| Formula | Space group | System | Theory | Remark | Result | lab value |
|---|---|---|---|---|---|---|
| Ag2In | P63/mmc | - | MACE-MPA-0 (machine-learned potential) | - | volume 19.8 Å³ per atom | - |
| SnSiS2Se2 | P2/m | - | rev-vdW-DF2 | - | mean electron mass 0.25 electron masses | - |
| CoNiTe2 | P-3m1 | +1% uniaxial strain parallel to [0001] | PBEsol | - | density of states within about 0.2 eV of the Fermi level 0.814 states/eV per atom; mean Fermi velocity 3.282 10⁵ m/s; energy relative to the unstrained cell 0.884 meV/atom; uniaxial stress, positive in tension 1.375 GPa | - |
| Sn5S3Se7 | P3m1 | - | SevenNet-0+D3(BJ) (machine-learned potential) | - | lowest optical phonon at the zone centre (negative if imaginary) 10.98 cm⁻¹ | - |
| AuCuSn2 | Pnnm | - | PBE | - | volume 21.7 Å³ per atom | - |
| rock-salt gallium nitride | Fm-3m | - | SevenNet-l3i5 (machine-learned potential) | - | bulk modulus 209 GPa | bulk modulus 208 GPa (NaCl type, high-pressure phase, equation-of-state fit, high-pressure X-ray diffraction) |
| CdZnO2 | Cm | -2% biaxial strain in the (001) plane | PBE | - | lattice constant a 12.39 Å; lattice constant b 3.375 Å; lattice constant c 8.462 Å; density 6.079 g/cm³; mean distance to the nearest neighbour 2.061 Å; shortest distance from Cd to its first shell of neighbours 2.162 Å | - |
| ScYO3 | Cm | - | PBEsol | - | lowest optical phonon at the zone centre (negative if imaginary) 56.74 cm⁻¹; mean electronic relative permittivity 4.435; long-wavelength refractive index (mean over directions) 2.106 | - |
| Na2AuInP2 | P-4m2 | - | PBE | - | lowest optical phonon at the zone centre (negative if imaginary) -90.53 cm⁻¹ | - |
| FeSb2 (iron diantimonide) | Pnnm | - | PBE | - | volume 20.6 Å³ per atom | volume 20.32 Å³/atom (diffraction) |
| Cs2AuPBr6 | P4/mmm | in the unit cell of Cs2AuPI6 | optB86b-vdW | doubtful: the k-mesh, or the interpolation on it, may be too coarse | density of states within about 0.2 eV of the Fermi level 0.189 states/eV per atom | - |
| Cs2ZnBr4 (cesium tetrabromozincate) | Pnma | - | PET-MAD-S 1.6 (machine-learned potential) | - | volume 38.3 Å³ per atom | volume 38.24 Å³/atom (diffraction) |
| In5B2N7 | R3m | - | r2SCAN | - | mean electron mass 0.07 electron masses | - |
| GaB2N2P | P3m1 | 15 GPa | LDA | - | calculated smallest direct gap 1.589 eV | - |
| Mg2Cd2S3Se | Cmmm | (010) biaxial strain, ε = +2% | PBEsol | - | calculated band gap 0.00 eV | - |
| Cu2PbGeS4 | I-4 | - | r2SCAN | - | energy of formation -0.38 eV per atom | - |